DFT results

Crystal  Space group  System  Method  Remark  Result  observed
HfVI₆  P3̄1m  -  DFT (LDA)  not the ground state; without LO-TO splitting  highest phonon wavenumber at q = 0 (without LO–TO splitting) 227 cm⁻¹  -
TaV₂N₃  P4/mmm  with the lattice vectors of TaNb₂N₃  hybrid DFT (HSE06)  doubtful  minimum optical phonon frequency ω_min at the Γ point (imaginary modes negative) 99.16 cm⁻¹  -
K₃SbSe₃  R3m  -  DFT (r2SCAN)  doubtful  electron effective mass 0.69 m_e  -
CaCu₄P₂  R3̄m  -  optB88-vdW  -  atomic volume 15 Å3/atom  -
Sc2ZnC  P63/mmc  -  DFT (r2SCAN)  -  mean density of states in a window of roughly ±0.2 eV centred on E_F 0.850 states/eV per atom  -
ScAl₂CNO  R3̄m  uniaxial strain ∥ [112̄0]: +3%, transverse dimensions constant  r2SCAN+rVV10  -  E_strained − E_unstrained 11.68 meV per atom; uniaxial stress σ (positive in tension) 10.96 GPa  -
MgTiIrZn  F4̄3m  -  hybrid DFT (HSE06)  -  minimum optical phonon frequency ω_min at the Γ point (imaginary modes negative) 107.4 cm⁻¹  -
cubic Laves phase LaPt₂  -  -  vdW-DF3-opt1  -  atomic volume 20 Å3/atom  volume 19.43 Å³/atom (diffraction)
PbGeTe₄  I422  biaxially strained by +0.5% in the (001) plane  MACE-MPA-0 (machine-learned potential)  without LO-TO splitting  highest phonon wavenumber at q = 0 (without LO–TO splitting) 143 cm⁻¹  -
Ta₄CN  P3̄m1  -  SevenNet-l3i5 (machine-learned potential)  -  compression modulus 263 GPa  -
scheelite LuNbO4  I41/a  -  AM05  -  electron effective mass 2.09 m_e  -
PdAuSn  I4mm  -  DFT (PBEsol)  without LO-TO splitting  highest phonon wavenumber at q = 0 (without LO–TO splitting) 157 cm⁻¹  -
ordered Ga₀.₅Al₀.₅O  R3̄m  uniaxially strained by -1.2% along [11̄00]  hybrid DFT (HSE06)  -  atomic volume 10 Å3/atom  -
HfRuPdGa  I4̄m2  -  rSCAN  -  mean density of states in a window of roughly ±0.2 eV centred on E_F 0.256 states/eV per atom; average v_F 7.192 10⁵ m/s  -
wurtzite BeO  P6₃mc  uniaxially strained by +1% along [11̄00]  DFT (PBEsol)  -  ε_s 7  unstrained BeO (P63mc): static permittivity 6.7 (at 1 GHz)
LaHg3Al  I4mm  -0.5% biaxial strain in the (001) plane  WC  -  mean density of states in a window of roughly ±0.2 eV centred on E_F 0.431 states/eV per atom  -
Ta₃Ti₃CN₂  P3m1  -  PBEsol+DMFT  -  largest local d moment surviving at long times in the paramagnet 0.080 Bohr magnetons; largest instantaneous d-electron local moment 1.537 Bohr magnetons; quasiparticle mass renormalization 1.072  -
stannite Cu₂CdSnS₄  -  uniaxially strained by -1.2% along [001]  PET-OMAD-S (machine-learned potential)  -  E_strained − E_unstrained 0.357 meV per atom; uniaxial stress σ (positive in tension) -0.451 GPa  -
3R graphite (C)  -  +3.38% shear deformation between [11̄00] and [112̄0]  optB88-vdW  -  E_strained − E_unstrained 13.80 meV per atom; shear stress 14.93 GPa  -
BaRaCaWO₆  F4̄3m  -  PBEsol+D3(BJ)  without LO-TO splitting  highest phonon wavenumber at q = 0 (without LO–TO splitting) 838 cm⁻¹  -
ordered Mg₀.₂₅Cd₀.₅Zn₀.₂₅Te  R3m  -  DFT (PBEsol)  -  minimum optical phonon frequency ω_min at the Γ point (imaginary modes negative) 23.97 cm⁻¹  -
K₄HClBr₂  P2/m  biaxially strained by +2.25% in the (001) plane  DFT (PBEsol)  without LO-TO splitting  highest phonon wavenumber at q = 0 (without LO–TO splitting) 456 cm⁻¹  -
LaAu₂ZnGa₂  P3̄m1  -  DFT (PBEsol)  -  ρλ perpendicular to the c-axis 11.63 10⁻¹⁶ Ω m²; ρ_0λ along c 17.41 10⁻¹⁶ Ω m²; VRH Poisson's ratio 0.370; polycrystalline longitudinal sound velocity 3.573 km/s; shear sound speed (polycrystalline) 1.623 km/s; elastic Debye temperature θ_D 202.5 K  -
La₂Al₂O₂Se₃S  Pmc2₁  -  SevenNet-0 (machine-learned potential)  -  heat of formation -2.1 eV/atom  -
SrZrN2  R-3m  -  LMBJ  -  theoretical bandgap 1.2 eV  -
Hf2Ge  I4/mcm  +4.5% uniaxial strain along [100]  HISS+SOC  -  E_strained − E_unstrained 27.25 meV per atom; uniaxial stress σ (positive in tension) 10.16 GPa  -
TaSi₃Ge₄  R3m  -  optB88-vdW  -  mean density of states in a window of roughly ±0.2 eV centred on E_F 0.526 states/eV per atom  -
CsAgO₂  C2/c  with the lattice vectors of RbAgO₂  DFT (PBEsol)  -  ε_s 6  -
HfNbC₂  R3̄m  +3% biaxial strain parallel to (112̄0), zero out-of-plane strain  DFT (PBEsol)  -  intrinsic resistivity at 300 K 26 micro-ohm cm  -
ordered RbMg₀.₅Cd₀.₅F₃  Fm3̄m  -  r2SCAN+SOC  -  electron effective mass 0.54 m_e  -
ordered Zr₄Al₀.₅In₀.₅  P4/m  -  hybrid DFT (HSE06)  -  heat of formation -0.2 eV/atom  -
InGaAl₄P₆  P3m1  biaxially strained by -3% in the (0001) plane  DFT (PBEsol)  -  atomic volume 20 Å3/atom  -